- tantalum molybdenum carbide (TaMoC2) (P-3m1, #164): SevenNet-0 (machine-learned potential) volume 11.2 Å³/atom
- Ag-Pb compound AgPb3 (Pm-3m, #221): PET-OMAD-S (machine-learned potential) volume 26.8 Å³/atom
- LuBi2O4Br (P4/mmm, #123): PBEsol volume 16.7 Å³/atom; vs lab value: volume 16.82 Å³/atom (diffraction)
- calcium magnesium phosphide (CaMg2P2) (P-3m1, #164): r2SCAN volume 21.6 Å³/atom